Simulation summary

Calculations on monoclinic (NSF3)15(NTeF3) [Cm, no. 8] with HSE06+D3 yield a ΔEf of -0.84 eV/atom.
Calculations on Al2Se3 [Cc] with r2SCAN+rVV10 yield a ΔEf of -0.99 eV/atom. As measured, Al2Se3 (Cc) has a formation enthalpy of -566.8 kJ/mol (powder, 298 K, tabulated standard enthalpy of formation).
Calculations on tetragonal Zn2GeSe4 [I-4, no. 82] with r2SCAN+rVV10 yield a ΔEf of -0.60 eV/atom.
With r2SCAN+rVV10, we obtain for tetragonal Cd8Zn23CrTe32 [P-42m, no. 111] a ΔEf of -0.50 eV/atom.
With r2SCANh, we obtain for triclinic Cu8Ga7MoO16 [P1, no. 1] a ΔEf of -1.32 eV/atom.
With HSEsol, we obtain for Mg7Cd8SnSe8S8 [Cm] a ΔEf of -1.03 eV/atom.
Calculations on monoclinic magnesium metaborate [C2/c, no. 15] with HSE06 yield a ΔEf of -2.63 eV/atom.
Calculations on monoclinic Ta18Ga6BC5 [C2/m, no. 12] (ISPIN = 1) with r²SCAN yield a ΔEf of -0.55 eV/atom.
With r²SCAN, we obtain for Li2Ca [Fd-3m] a ΔEf of -0.02 eV/atom. Measurements on Li2Ca (P63/mmc) find a formation enthalpy of -8.099 kJ/mol (solution calorimetry in liquid Al).
Calculations on monoclinic Y6GaSe3S2 [C2/m, no. 12] with r2SCAN+rVV10 yield a ΔEf of -1.97 eV/atom.
Calculations on WMnPt6 [P4/mmm] with r²SCAN yield a ΔEf of -0.40 eV/atom.
Calculations on monoclinic Na2SnSe3 [Cc, no. 9] with r2SCAN+rVV10 yield a ΔEf of -0.90 eV/atom.
Calculations on orthorhombic Hg2CdSe3 [Imm2, no. 44] with r2SCAN+rVV10 yield a ΔEf of -0.39 eV/atom.
Calculations on monoclinic Sr7W4O19 [C2/m, no. 12] with r²SCAN yield a ΔEf of -2.95 eV/atom.
With r2SCAN+rVV10, we obtain for monoclinic Ag4HgGe2S7 [Cc, no. 9] a ΔEf of -0.29 eV/atom.
Calculations on monoclinic La2FeGaO6 [P2_1/c, no. 14] with r2SCAN+U yield a ΔEf of -2.95 eV/atom.
Calculations on monoclinic BaZnAs2O7 [P2_1/c, no. 14] with r²SCAN yield a ΔEf of -1.90 eV/atom.
Calculations on orthorhombic Mg2Pt2Ga [Immm, no. 71] with r²SCAN yield a ΔEf of -0.84 eV/atom.
With B3LYP, we obtain for tetragonal LuBiO4 [P42_12, no. 90] a ΔEf of -2.06 eV/atom.
With r²SCAN, we obtain for CaRhBi [Pnma] (no spin) a ΔEf of -0.65 eV/atom.
With r²SCAN, we obtain for triclinic Tl2GeSe3 [P-1, no. 2] a ΔEf of -0.45 eV/atom.
With r²SCAN, we obtain for Zr4PdGa [P4/mcc] a ΔEf of -0.49 eV/atom.
With r²SCAN, we obtain for YSn3 [Cmcm] a ΔEf of -0.48 eV/atom. Experimentally, YSn3 (Pm-3m) has a formation enthalpy of -209.2 kJ/mol (calorimetry).
Calculations on cubic NeCu64 [Fm-3m, no. 225] (ISPIN = 1) with r²SCAN yield a ΔEf of 0.10 eV/atom.
Calculations on BaAgP [P63/mmc] with r²SCAN yield a ΔEf of -0.89 eV/atom.
With r²SCAN, we obtain for Sc3SiTe2 [R-3m] a ΔEf of -1.19 eV/atom.
With r2SCAN+rVV10, we obtain for monoclinic SrGe7N10 [Pc, no. 7] a ΔEf of -0.31 eV/atom.
With r2SCAN+rVV10, we obtain for tetragonal Th2In [I4/mcm, no. 140] a ΔEf of -0.27 eV/atom.
With r2SCAN+rVV10, we obtain for tetragonal Ba2InO4 [I4/mmm, no. 139] a ΔEf of -2.35 eV/atom.
Calculations on tetragonal ordered ZnSe0.2S0.8 [I-4, no. 82] with r²SCAN yield a ΔEf of -0.95 eV/atom.
Calculations on rhombohedral LiPt2Bi4 [R-3m, no. 166] with r2SCAN+D4 yield a ΔEf of -0.33 eV/atom.
Calculations on tetragonal ordered GaSb0.75As0.25 [I-42m, no. 121] with r2SCANh yield a ΔEf of -0.30 eV/atom.